formula	symmetry	system	method	remark	result	observed
Mn3Be2Al	P-3m1	-	DFT (r2SCAN)	-	total magnetic moment per atom 0.00 μB per atom	-
Li3BiS3	R-3	-	hybrid DFT (HSE06)	-	calculated E_gap 3.16 eV	-
CsLaHgS3	Cmcm	-	r2SCAN+rVV10	-	total magnetic moment per atom 0.00 μB per atom	-
Li2HfO3	C2/c	-	DFT (r2SCAN)	-	volume per atom 9.9 Å³ per atom	-
Ca4IrO6	R-3c	-	DFT (r2SCAN)	-	enthalpy of formation -2.60 eV atom⁻¹	-
Mg(OH)2	Cm	-	vdW-DF-cx	-	ρ 2.47 g/cc	Mg(OH)2 (brucite, P-3m1): density = 2.39 g/cm³
TlCaZrF7	Cmcm	-	DFT (r2SCAN)	-	calculated E_gap 5.93 eV	-
Ni5Sb	C2/m	-	DFT (r2SCAN)	the magnetic order is undecided	total magnetic moment per atom 0.00 μB per atom	-
Ba2ClF3	P4/nmm	-	DFT (r2SCAN)	-	ρ 4.71 g/cc; formation energy ΔEcp relative to the most competing phases 2 meV/atom; cohesion energy 5.24 eV atom⁻¹	-
NaBeBP2	I-4m2	-	DFT (r2SCAN)	-	total magnetic moment per atom 0.00 μB per atom	-
wurtzite-stannite Ag2HgGeS4	-	-	r2SCAN+rVV10	-	volume per atom 22.7 Å³ per atom	-
ScNi3N	Pm-3m	-	DFT (r2SCAN)	-	ρ 6.90 g/cc; formation energy ΔEcp relative to the most competing phases 548 meV/atom; cohesion energy 4.88 eV atom⁻¹; density of states at the Fermi energy 0.44 per eV per atom	-
Zr4AsTe3	P-6m2	-	DFT (r2SCAN)	-	enthalpy of formation -1.08 eV atom⁻¹	-
Fe3(H2PO4)(PO4)(OH)5·H2O	Cm	double counting: following, kelvin: 600	PBEsol+DMFT at 600 K, paramagnetic	-	calculated paramagnetic-phase band gap from dynamical mean-field theory 4.0 eV; largest screened local moment along one axis from paramagnetic DMFT 4.7 μB; highest DMFT-calculated instantaneous local moment along the quantization axis 4.74 μB	-
CeCdF6	P21/m	-	r2SCAN+U	-	ρ 5.98 g/cc; formation energy ΔEcp relative to the most competing phases -6 meV/atom	-
NaLuO2	C2/c	-	hybrid DFT (HSE06)	-	calculated E_gap 5.60 eV	-
α-KNO3	Pnma	-	r2SCAN+rVV10	-	ρ 2.26 g/cc; formation energy ΔEcp relative to the most competing phases 7 meV/atom; cohesion energy 3.96 eV atom⁻¹	density = 2.109 g/cm³ (orthorhombic, 289 K), cohesive energy = 1804.1 kJ/mol (enthalpy of atomisation at 298.15 K)
ScTi2CuB4	Pmm2	-	DFT (r2SCAN)	-	shear modulus 134 GPa; tensile modulus 322 GPa	-
layered antiperovskite Na4OI2	-	-	hybrid DFT (HSE06)	-	volume per atom 24.9 Å³ per atom	volume = 24.67 Å³/atom (diffraction)
Ti3V2Sn3	P63/mcm	double counting: fixed, kelvin: 600	PBEsol+DMFT at 600 K with a fixed double counting	-	magnetic-ion contribution to the states at the poorer edge of the DMFT gap (0 if there is no gap or a wide band sets it) 0.0 %	-
cubic LAO	Pm-3m	-	DD-r2SCANH with spin-orbit coupling	-	calculated E_gap 5.76 eV	LaAlO3 (perovskite): band gap = 5.6 eV (d-state bandgap)
thallium bismuth selenide	R-3m	-	DFT (PBE)	-	volume per atom 30.8 Å³ per atom	-
potassium ferrite	I-42d	-	hybrid DFT (HSE06)	-	max. atomic moment 3.72 μB; magnetisation μ0M 0.00 T; FM stabilisation energy against the most favourable competing order -305 meV per magnetic atom	KFeO2 (Pbca): ordered moment = 3.91 μB (for Fe, neutron powder diffraction)
Cs2PtTe3	C2/m	-	optB86b-vdW	-	ρ 6.30 g/cc; formation energy ΔEcp relative to the most competing phases 153 meV/atom; density of states at the Fermi energy 0.58 per eV per atom	-
Cs2Hg2I5Br	P1	-	DFT (r2SCAN)	-	total magnetic moment per atom 0.00 μB per atom	-
Ba2FeO3Br	P4/nmm	-	hybrid DFT (HSE06)	-	bandgap calculated with the HSE06 hybrid functional 3.83 eV	-
tetragonal Mn3Ge	I4/mmm	-	DFT (r2SCAN)	-	volume per atom 12.8 Å³ per atom	-
selenium dioxide	Cmce	-	r2SCAN+rVV10	-	volume per atom 16.3 Å³ per atom	SeO2 (P42/mbc): volume = 14.65 Å³/atom (173 K, diffraction)
Tl4SnTe3	R-3m	-	hybrid DFT (HSE06)	-	calculated minimum direct band gap 0.58 eV	-
MgBe2P2	P-3m1	-	r2SCAN+rVV10	-	volume per atom 14.2 Å³ per atom	-
Hf3TaO4N3	R3m	-	hybrid DFT (HSE06)	-	total magnetic moment per atom 0.00 μB per atom	-
KAgPtO2	Cmcm	-	hybrid DFT (HSE06)	-	total magnetic moment per atom 0.00 μB per atom	-